First-principles data

Task: estimate the DFT (PBEsol) result for EuAgTeF [P4/nmm] (on the lattice of EuAgSeF).
Answer: net magnetization 1.8 μB/atom

Task: estimate the DFT-LDA result for D019 Fe3Sn [P63/mmc, No. 194] (applied [11-20]–[0001] shear of +5.4%).
Answer: net magnetization 1.7 μB/atom
In experiments on Fe3Sn (P63/mmc), the net moment is 1.7 μB/atom (at 2 K, by SQUID magnetometry, on a single crystal).